hexagonal BeNaAs in P-6m2
functional: TASK
average electron effective mass: 0.63 m_e

MgCdHgZnO4 in Cm
functional: MACE-MPA-0 (machine-learned potential)
atomic volume: 14.7 Å³ per atom

chalcopyrite copper indium diselenide in I-42d
functional: r2SCAN0
computed lowest direct band-gap energy E_dir: 1.762 eV
measured: band gap 1.0 eV (chalcopyrite, 298 K)

FeCo4Zn3 in P4/mmm
functional: HSE12s
net magnetization: 1.47 μB per atom

cubic PtCo3N in Pm-3m
functional: PBEsol
electronic DOS in a window of about ±0.2 eV centered on the Fermi energy: 1.015 states/eV per atom
spin polarization around the Fermi energy: -63.80 %
arithmetic mean of the Voigt and Reuss shear moduli: 116.6 GPa
modulus of elasticity (Hill average): 305.2 GPa
single-crystal elastic constant C11: 460.6 GPa
single-crystal elastic constant C12: 169.2 GPa

orthorhombic Al2InB2As5 in Imm2
functional: r²SCAN
heat of formation: -0.19 eV/atom

tetragonal ordered Hf1.5Ti0.5Rh in P4mm, (001) plane strained biaxially by -1.5%
functional: HSE06
atomic volume: 17.5 Å³ per atom

orthorhombic BaSbAs in Amm2, at 3 GPa
functional: HSE06
atomic volume: 30.5 Å³ per atom

zinc-blende aluminum nitride, -2% strain applied along the [110] axis
functional: optB88-vdW
atomic volume: 10.5 Å³ per atom
measured: unstrained AlN (P63mc): volume 10.43 Å³/atom (diffraction)

orthorhombic AlIn2BAs4 in Amm2
functional: r²SCAN
remark: without LO-TO splitting
highest phonon wavenumber at q = 0 (without LO–TO splitting): 521 cm-1

monoclinic NiCo3Fe8 in C2/m
functional: r²SCAN
net magnetization: 2.43 μB per atom

rhombohedral AgCu3YMg in R3m
functional: PBEsol
remark: without LO-TO splitting
highest phonon wavenumber at q = 0 (without LO–TO splitting): 263 cm-1

rhombohedral Bi2BeKCs3 in R3m
functional: PET-OMat-S (machine-learned potential)
B_0: 9 GPa

Si4GeSn3 in P-43m
functional: TM
atomic volume: 25.2 Å³ per atom

monoclinic ZnAg2SiS2TeSe in Cm
functional: HSE06
computed band-gap energy: 1.18 eV

Mg3ZnO4 in P4/nmm
functional: r²SCAN
heat of formation: -2.67 eV/atom

Ga4AlPAs4 in R3m
functional: PBEsol
B_0: 73 GPa

trigonal PbPtPO6 in P312
functional: HSE06
B_0: 142 GPa

orthorhombic V2NbHfC4 in Pmm2
functional: r2SCAN+SOC
electronic DOS in a window of about ±0.2 eV centered on the Fermi energy: 0.409 states/eV per atom

trigonal ZrTl2F6 in P-3m1, (0001) plane strained biaxially by +2%
functional: PBEsol
remark: without LO-TO splitting
highest phonon wavenumber at q = 0 (without LO–TO splitting): 561 cm-1

W2Co6Al3Cu in I4mm
functional: PBEsol
B_0: 230 GPa

hexagonal InNiTi in P-62m
functional: MACE-MPA-0 (machine-learned potential)
atomic volume: 16.1 Å³ per atom

β-MoSi2 in P6222, +2.4% biaxial strain in the (10-10) plane
functional: PBEsol
lowest zone-centre optic mode frequency (negative when imaginary): 188.4 cm-1

hexagonal BeCsSb in P-6m2
functional: AM05
heat of formation: -0.14 eV/atom

rhombohedral Y3N2 in R-3m
functional: vdW-DF3-opt1
atomic volume: 18.1 Å³ per atom

rhombohedral LaSrAsS in R3m, +1.8% shear deformation between [11-20] and [0001]
functional: r²SCAN
ε_s: 19.8

monoclinic ordered Ba0.125Sr0.875Si2 in Pm
functional: HSE06
computed band-gap energy: 1.20 eV

trigonal Mo2WTaS8 in P3m1, (0001) plane strained biaxially by +1.5%
functional: rVV10
remark: without LO-TO splitting
highest phonon wavenumber at q = 0 (without LO–TO splitting): 426 cm-1

trigonal Sr2SCl2 in P-3m1
functional: PET-OMAD-S+D3(BJ) (machine-learned potential)
lowest zone-centre optic mode frequency (negative when imaginary): 86.92 cm-1

rhombohedral NbLuMg2O6 in R3
functional: r²SCAN
calculated density: 5.997 g/cm^3
mean nearest-neighbour distance: 2.001 Å
cell length a: 5.275 Å
cell length c: 14.22 Å
avg. NN distance at the Lu site (6 neighbors): 2.224 Å

Sc3Pd2Ga in P4/mmm
functional: PBEsol
heat of formation: -0.82 eV/atom

tetragonal Al3Cr8B in P422
functional: HSE06
atomic volume: 11.7 Å³ per atom